Calculations on a sheet of TaMoSe4 with PBE yield an a of 3.405 Å, a lattice constant b of 5.909 Å, a mean nearest-neighbour (NN) spacing of 2.568 Å, a vertical height h between the lowest and highest atoms of 3.351 Å and an avg. distance from Ta to its 6 NNs of 2.591 Å.
With PBEsol, we obtain for Ge replacing P in Ga2NP [R3m, #160] (1-in-7 replacement) an a of 3.494 Å, a c-axis length of 17.74 Å, an average distance from the dopant site to its 4 nearest neighbors of 2.334 Å and a volume change per atom of 0.579 %.
Calculations on ordered PbHf0.5Ti0.5O3 [Pmm2, #25] with PBEsol yield an a of 4.024 Å, a lattice constant b of 7.945 Å and a c-axis length of 4.202 Å.
As measured, HAlO2 (Pnma) has a = 9.425, b = 2.845, c = 4.401 Å (diffraction, on the paper's own axes). With PBEsol, we obtain for α-HAlO2 an a of 9.411 Å, a lattice constant b of 2.847 Å and a c-axis length of 4.361 Å.
With PBE, we obtain for AuCuHgI4 [P222, #16] an a of 6.222 Å, a lattice constant b of 6.438 Å, a c-axis length of 6.484 Å, a ρ of 6.193 g/cm³, a mean nearest-neighbour (NN) spacing of 2.695 Å and an avg. distance from Au to its 4 NNs of 2.819 Å.
Calculations on In replacing Ga in Ti2Ga [P63/mmc, #194] (1-in-12 replacement) with r2SCAN yield an a of 4.523 Å, a c-axis length of 5.473 Å, an average distance from the dopant site to its 11 nearest neighbors of 2.876 Å and a volume change per atom of 1.296 %.
With rVV10, we obtain for ordered Sn0.5Ge0.5Bi2S4 [C2/m, #12] an a of 25.29 Å, a lattice constant b of 4.071 Å, a c-axis length of 7.070 Å, a ρ of 5.883 g/cm³, a mean nearest-neighbour (NN) spacing of 2.780 Å and a conventional unit-cell parameter β of 95.44 °.
As measured, Al2Cu (θ, I4/mcm) has a density of 4.36 g/cm³. With PBE, we obtain for fluorite-type Al2Cu [Fm-3m, #225] an a of 5.786 Å, a ρ of 4.029 g/cm³, a mean nearest-neighbour (NN) spacing of 2.505 Å and a shortest interatomic distance of 2.505 Å.
With r2SCAN, we obtain for Mg2Sn3O8 [P63mc] an a of 6.254 Å and a c-axis length of 9.307 Å.
With PBEsol, we obtain for FeCoNi2 [Pmmm, #47] an a of 2.438 Å, a lattice constant b of 3.551 Å, a c-axis length of 4.890 Å, a ρ of 9.107 g/cm³, a mean nearest-neighbour (NN) spacing of 2.422 Å and a shortest interatomic distance of 2.406 Å.
With PBE, we obtain for F substituting for O (4-fold site) in HInO2 [Pmn21] (1 in 16) an a of 3.374 Å, a lattice constant b of 4.690 Å, a c-axis length of 5.423 Å and a volume change per atom of 2.927 %.
Calculations on In2Ga14As15Se [P1, #1] with PBEsol yield an a of 7.762 Å, a lattice constant b of 8.135 Å and a c-axis length of 12.55 Å.
With PBEsol, we obtain for TaSi3C4 [P3m1, #156] an a of 3.150 Å, a c-axis length of 10.56 Å, a ρ of 5.730 g/cm³, a mean nearest-neighbour (NN) spacing of 1.920 Å and an avg. distance from Ta to its 4 NNs of 2.063 Å.
Experimentally, In2Si2O7 (C2/m) has a = 6.626, b = 8.604, c = 4.707 Å (single crystal, 300 K, single-crystal X-ray diffraction, on the paper's own axes) and a density of 5112 kg/m³. Calculations on thortveitite-type In2Si2O7 with PBEsol yield an a of 6.634 Å, a lattice constant b of 8.659 Å, a c-axis length of 4.731 Å, a ρ of 4.982 g/cm³, a mean nearest-neighbour (NN) spacing of 1.724 Å and a conventional unit-cell parameter β of 102.6 °.
With LDA, we obtain for Zn replacing Hg in HgTi3 [Pm-3m, #221] (1-in-8 replacement) an a of 4.022 Å, an average distance from the dopant site to its 12 nearest neighbors of 2.783 Å and a volume change per atom of -1.077 %.
Calculations on Co2HfSi2 [I4/mmm] with PBE yield an a of 3.735 Å, a c-axis length of 9.639 Å, a ρ of 8.706 g/cm³, a mean nearest-neighbour (NN) spacing of 2.373 Å and a shortest interatomic distance of 2.244 Å.
Calculations on Se replacing I (4-fold site) in RbPb2I5 [I4/mcm, #140] (10% Se-doped) with PBEsol yield an a of 8.685 Å, a c-axis length of 15.97 Å, an average distance from the dopant site to its 4 nearest neighbors of 3.078 Å and a volume change per atom of -0.842 %.
Calculations on Si11PC4 [Imm2, #44] with PBE yield an a of 6.837 Å, a lattice constant b of 7.021 Å and a c-axis length of 9.943 Å.
With PBEsol, we obtain for Mn substituting for Re in ReSi [P213] (1 in 16) an a of 4.750 Å, an average distance from the dopant site to its 13 nearest neighbors of 2.681 Å and a volume change per atom of -0.825 %.
Calculations on Bi replacing S in rock-salt CaS [Fm-3m, #225] (6.25% Bi-doped) with PBEsol yield an a of 5.690 Å, an average distance from the dopant site to its 6 nearest neighbors of 2.997 Å and a volume change per atom of 3.057 %.
Calculations on ordered GaP0.2As0.8 [Cm, #8] with r2SCAN yield an a of 6.883 Å, a lattice constant b of 19.88 Å and a c-axis length of 3.975 Å.
In the lab, HfRh3 (Pm-3m) shows a = 3.912 Å (Cu3Au type). Calculations on HfRh3 [Pm-3m, #221] with r2SCAN yield an a of 3.916 Å.
Calculations on TaReSi4 [P-1, #2] with PBE yield an a of 3.227 Å, a lattice constant b of 4.576 Å, a c-axis length of 6.498 Å, a ρ of 9.558 g/cm³, a mean nearest-neighbour (NN) spacing of 2.636 Å and an avg. distance from Ta to its 10 NNs of 2.651 Å.
Calculations on Cl substituting for O (site 1 of 6) in Ba3Sr3P4O16 [C2/m] (1 in 16) with PBEsol yield an a of 13.79 Å, a lattice constant b of 5.423 Å, a c-axis length of 10.95 Å, a d_avg (doped site to nearest atom) of 2.806 Å and a volume change per atom of 13.55 %.
Calculations on Al replacing Si (site 1 of 8) in ordered Ta0.5Nb0.5Si2 [P2, #3] (4.17% Al-doped) with r2SCAN yield an a of 4.794 Å, a lattice constant b of 8.295 Å, a c-axis length of 6.588 Å, an average distance from the dopant site to its 14 nearest neighbors of 2.857 Å and a volume change per atom of 0.501 %.
With r2SCAN+D3(BJ), we obtain for ordered SnS1.5Se0.5 [C2/m, #12] an a of 13.75 Å, a lattice constant b of 3.703 Å, a c-axis length of 12.81 Å, a ρ of 4.770 g/cm³, a mean nearest-neighbour (NN) spacing of 2.581 Å and a conventional unit-cell parameter β of 118.2 °.
With LDA, we obtain for KNa5S6 [Amm2, #38] an a of 5.204 Å, a lattice constant b of 13.17 Å and a c-axis length of 7.684 Å.
Calculations on Hf substituting for Ti in alpha-Ti [P63/mmc] (1 in 36) with r2SCAN yield an a of 2.944 Å, a c-axis length of 4.649 Å, an average distance from the dopant site to its 12 nearest neighbors of 2.947 Å and a volume change per atom of 0.840 %.
Calculations on Sc replacing Ti in cubic SrTiO3 (1-in-8 replacement) with PBEsol yield an a of 3.920 Å, an average distance from the dopant site to its 6 nearest neighbors of 2.034 Å and a volume change per atom of 1.854 %.
With PBE, we obtain for MnFe2Ge [R-3m] (remark: doubtful) an a of 4.027 Å and a c-axis length of 9.886 Å.
As measured, CsI (Pm-3m) has a = 4.566 Å (single crystal) and a density of 4.51 g/cm³ (298 K, unactivated). With PBEsol, we obtain for B2 CsI an a of 4.512 Å, a ρ of 4.697 g/cm³, a mean nearest-neighbour (NN) spacing of 3.907 Å and a shortest interatomic distance of 3.907 Å.
With LDA, we obtain for AlCu [R-3m] an a of 2.729 Å and a c-axis length of 12.04 Å.